Compound	Symmetry	Case	Method	Remark	Calculated band gap E_g [eV]	lab value
ordered In0.2Ga0.8Sb	I-4m2	-	GW (G0W0 from HSE06)	-	0.84	-
Ba3La4O9	R3	-	PBEsol	-	2.90	-
Ta2NbRu3Ni3Cu3	P-1	-	r2SCAN	-	0.00	-
8H-SiC	P63mc	at 7.5 GPa	DD-RSH-CAM	-	2.90	SiC (8H, P63mc) at ambient pressure: band gap 2.86 eV (indirect, exciton gap)
NbMnCoGa	F-43m	-	HSE06	doubtful	1.16	-
Tl2S	P-3m1	-	r2SCAN-L	-	0.20	Tl2S (R-3): band gap 1.0 eV (approximate)
LaPtSi2	R-3m	-	PBEsol+SOC	-	0.00	-
RbMgZnBO3Br2	R3	-	PBE0	-	6.24	-
ordered Ge0.2Si0.8C	Imm2	on the lattice of SnSi4C5	LDA	-	1.35	-
Fe3MgSn2	P6/mmm	-	HSE06	-	0.00	-
K2TeBr6	I4/m	on the lattice of Rb2TeBr6	GW (G0W0 from r2SCAN)	-	3.93	unstrained K2TeBr6 (P21/c): optical gap 2.17 eV (optical)
GaAlB2N4	Amm2	+1.6% biaxial strain in the (001) plane, other dimensions held	HSE06	-	4.39	-
Nb4TiCN4	P-6m2	-	PBEsol	-	0.00	-
IrPt5	C2/m	-	HSE06	-	0.00	-
Y2Fe4Si3Ge	Amm2	-1.2% biaxial strain in the (001) plane	r2SCAN	-	0.00	-
IBrCl2	P-1	at 4 GPa	DD-r2SCANH	-	2.72	-